1. ilmenite nickel titanium trioxide (space group R-3, rhombohedral), uniaxial strain ∥ [1-100]: +3%: LDA (remark: not the ground state) net magnetization 0.40 μB/atom [expt.: unstrained NiTiO3 (R-3): saturation moment per atom 0.446 μB (in a saturating field, 1.5 K, pulsed-field magnetisation)]
2. ordered Sr0.5Ca0.5Te3 (space group P-4, tetragonal): LDA hole eff. mass (directional harmonic avg.) 0.555 mₑ
3. Nb3Mo5 (space group Cmmm, orthorhombic): r²SCAN volumetric mass density 9.588 g/cm3, average nearest-neighbor distance 2.767 Å, lattice parameter a 6.403 Å, unit cell dimension b 9.065 Å, unit cell dimension c 4.526 Å, average of the 8 shortest interatomic distances from the Nb site 2.775 Å
4. AgAlS2 (silver thioaluminate) (space group R-3m, rhombohedral): GGA-PBEsol calculated direct band gap 2.199 eV [expt.: AgAlS2 (I-42d): band gap 3.13 eV (single crystal, room-temperature gap)]
5. Al2CS (space group P-4m2, tetragonal): GGA-PBEsol volume per atom 15.2 Å³ per atom
6. ScSbF6 (space group C2/m, monoclinic): r²SCAN (remark: doubtful) hole eff. mass (directional harmonic avg.) 0.944 mₑ
7. Al3BP3As (space group Pmm2, orthorhombic): optB86b-vdW ΔHf -0.40 eV atom⁻¹
8. In2AlGaO6 (space group Cm): rVV10 volume per atom 12.8 Å³ per atom
9. Ba4SbICl4 (space group Cm, monoclinic): HSE06 calculated direct band gap 2.287 eV
10. Sr2AgAl (space group Amm2, orthorhombic): BEEF-vdW ΔHf -0.20 eV atom⁻¹
11. TiV2S3Se3 (space group P3m1, trigonal): vdW-DF-cx calculated VBM–CBM gap 0.00 eV
12. Ca2Cu2AsSb (space group P-6m2), +2.4% biaxial strain in the (10-10) plane: LDA volume per atom 21.1 Å³ per atom
13. LuMgNO (space group P4/mmm, tetragonal): GGA-PBEsol lowest Γ-point phonon frequency excluding acoustic modes (imaginary reported as negative) 151.0 cm-1
14. TaAlW2 (space group Fm-3m, cubic): LDA volume per atom 15.4 Å³ per atom
15. Ti4CSb2N (space group P-3m1, trigonal): r²SCAN density of states within about 0.2 eV of the Fermi energy 0.563 states/eV per atom
16. YScCS (space group P-3m1): GGA-PBEsol density of states within about 0.2 eV of the Fermi energy 0.080 states/eV per atom, modulus of rigidity (Hill average) 83.97 GPa, E_Hill 204.8 GPa, C11 227.3 GPa, C12 68.34 GPa, C13 61.83 GPa
17. MgCa2F6 (space group P-31m, trigonal): GGA-PBEsol C13 57.82 GPa, C33 83.25 GPa, C44 48.47 GPa, VRH Poisson's ratio 0.296, longitudinal wave velocity of the polycrystalline aggregate 6.443 km s⁻¹, shear sound speed (polycrystalline) 3.468 km s⁻¹
18. Mg2Co3Ga (space group R-3m), +2% biaxial strain in the (0001) plane: LDA (VWN) net magnetization 0.57 μB/atom
19. Mg3Zn5S5Te3 (space group P3m1): GGA-PBEsol hole eff. mass (directional harmonic avg.) 0.336 mₑ, modulus of rigidity (Hill average) 20.54 GPa, E_Hill 54.94 GPa, C11 86.82 GPa, C12 41.79 GPa
20. V3Mo5 (space group P4/mmm, tetragonal), P = 4 GPa: GGA-PBEsol (remark: doubtful: the average over energy may be far from the value at the Fermi level itself, and can even change the other way) density of states within about 0.2 eV of the Fermi energy 0.554 states/eV per atom
21. CdPbSe2 (space group P4/mmm, tetragonal): r²SCAN lattice parameter a 4.206 Å, unit cell dimension c 5.947 Å, volumetric mass density 7.536 g/cm3, average nearest-neighbor distance 2.974 Å
22. Sc2AsSe (space group P63/mmc, hexagonal): r²SCAN density of states within about 0.2 eV of the Fermi energy 0.492 states/eV per atom
23. PdAu2 (space group C2/m, monoclinic): HSE06 (remark: without LO-TO splitting) maximum zone-center phonon frequency (no LO-TO splitting) 172 cm-1
24. LaMo2Ge2C (space group P4/mmm, tetragonal): GGA-PBEsol volume per atom 16.6 Å³ per atom
25. Bi4SOSe2Cl4 (space group Cm, monoclinic), +4.5% strain along [001], no Poisson relaxation: DD-RSH-CAM calculated direct band gap 2.682 eV
26. RuPd2NiGe2 (space group P-4m2): HSE06 calculated VBM–CBM gap 0.00 eV
27. Ca2Ag3 (space group Immm, orthorhombic), in the unit cell of Ca2Pd3: HSE12s density of states within about 0.2 eV of the Fermi energy 0.438 states/eV per atom
28. ordered MoSi0.5Ge0.5 (space group P2/m, monoclinic): GGA-PBEsol ΔHf 0.02 eV atom⁻¹
29. Pb3Sn3SeS5 (space group Cm), -1.5% biaxial strain in the (100) plane: r2SCANh calculated VBM–CBM gap 0.97 eV
30. In2B2O4SeS (space group Cm, monoclinic): SevenNet-0 (machine-learned potential) lowest Γ-point phonon frequency excluding acoustic modes (imaginary reported as negative) 46.62 cm-1
31. SrPdO3 (space group P63mc, hexagonal): LAK calculated VBM–CBM gap 2.15 eV
32. MgCdZnSe3 (space group P1): AM05 (remark: doubtful: it includes the strain energy of another functional's geometry) ΔHf -0.78 eV atom⁻¹